DFT results

- monoclinic TaPtSe4 (#10), at 2 GPa: vdW-DF volume 23.9 A^3/atom
- RuSi2 (Fm-3m): r2SCAN meta-GGA volume 15.0 A^3/atom
- c-boron monophosphide, under biaxial strain of +2.4% in the (110) plane: DFT-LDA volume 11.8 A^3/atom [expt.: unstrained BP (F-43m): volume 11.77 Å³/atom (diffraction)]
- GaP (Pa-3): GGA-PBEsol Hill-averaged shear modulus GH 55.58 GPa, VRH Young's modulus 135.3 GPa, single-crystal elastic constant C11 151.0 GPa, single-crystal elastic constant C12 44.32 GPa, single-crystal elastic constant C44 57.12 GPa [expt.: GaP (F-43m): shear modulus 56.5 GPa, Young's modulus 140 GPa]
- L10 AuCu (P4/mmm), -0.5% biaxial strain in the (001) plane: r2SCAN meta-GGA (remark: doubtful) mean Fermi velocity ⟨vF⟩ 10.09 10⁵ m/s, strain energy per atom 0.311 meV/atom
- rhombohedral Pb2SnCd2S5 (#160): GGA-PBEsol lattice constant a 4.014 angstrom, unit-cell edge length c 48.81 angstrom, crystal density 6.716 g/cm³, average nearest-neighbor distance ⟨dNN⟩ 2.792 angstrom
- monoclinic IrPtSi2 (#11), under biaxial strain of +0.75% in the (001) plane: GGA-PBE volume 15.1 A^3/atom
- trigonal NaLiNb2O4 (#164): PET-MAD-S 1.6 (machine-learned potential) Hill-averaged shear modulus GH 93.95 GPa, VRH Young's modulus 229.0 GPa, single-crystal elastic constant C11 341.6 GPa, single-crystal elastic constant C12 95.64 GPa, single-crystal elastic constant C13 39.52 GPa, single-crystal elastic constant C33 228.3 GPa
- Pb (Im-3m): DFT-LDA DOS within ~0.2 eV of EF 0.567 states/eV per atom, mean Fermi velocity ⟨vF⟩ 13.66 10⁵ m/s
- N-phase sodium metaniobate: GGA-PBE formation energy -2.50 eV atom⁻¹ [expt.: NaNbO3 (orthorhombic, Pbcm): formation enthalpy -1287 kJ/mol, or -2.668 eV/atom (298 K)]
- Al2O3 (R-3): GGA-PBE lattice constant a 4.850 angstrom, unit-cell edge length c 13.56 angstrom, crystal density 3.677 g/cm³, average nearest-neighbor distance ⟨dNN⟩ 1.865 angstrom, minimum first-shell coordination distance d_min of O 1.847 angstrom, largest O–ligand distance in the first coordination shell 2.025 angstrom [expt.: Al2O3 (hexagonal, R-3c): density 3.95 g/cm³]
- orthorhombic SrCaTi2O6 (#63), under biaxial strain of -1% in the (001) plane: PBE0 calculated band gap Eg 4.23 eV
- orthorhombic TaRuO4 (#65): CHGNet 0.3.0 (machine-learned potential) incompressibility 185 GPa
- monoclinic InGa5N6 (#8), +3% [001] uniaxial strain, lateral dimensions fixed: DFT-LDA direction-averaged hole mass mh (harmonic mean) 0.405 m_e, strain energy per atom 11.63 meV/atom, uniaxial normal stress (compression negative) 10.32 GPa
- monoclinic In8P3As5 (#6), Pm atomic arrangement with 33% mixed pairs: r2SCAN meta-GGA crystal density 5.245 g/cm³, average nearest-neighbor distance ⟨dNN⟩ 2.597 angstrom, lattice constant a 7.384 angstrom, cell length b 4.266 angstrom, unit-cell edge length c 14.15 angstrom, interaxial angle β in the conventional cell 100.1 degrees
- Ta3W2Cr3N4 (P4mm): PET-OMAD-S (machine-learned potential) volume 11.1 A^3/atom